Simulation summary

## AuAg2RbS2 [C2/c, no. 15]
DFT (PBEsol) results
me*: 0.42 m0

## TaAl3 [Fm-3m]
DFT (r2SCAN) results
cell volume per atom: 16.1 Å³/atom
experimental value: TaAl3 (I4/mmm): volume = 15.75 Å³/atom (293 K, diffraction)

## germanous oxide [P6_3mc, no. 186]
hybrid DFT (HSE06) results
computed Eg^dir: 2.889 eV

## Ti3Cu2In3 [P-62m]
DFT (PBEsol) results
total magnetic moment per atom: 0.01 μ_B/atom